Computed values

Calculations on Zr2Al4C5 [R-3m] (uniaxial strain ε = +0.5% along [1-100]) with DFT-PBEsol yield a cell volume per atom of 12 A^3/atom. In experiments on unstrained Zr2Al4C5 (R3m), the volume is 11.86 Å³/atom (diffraction).